{"compound": "hexagonal TiNiGa", "space_group": "P-62m, hexagonal", "method": "PET-OMat-S (machine-learned potential)", "average volume per atom [Å³/atom]": 13.9, "experiment": "volume 14.08 Å³/atom (diffraction)"}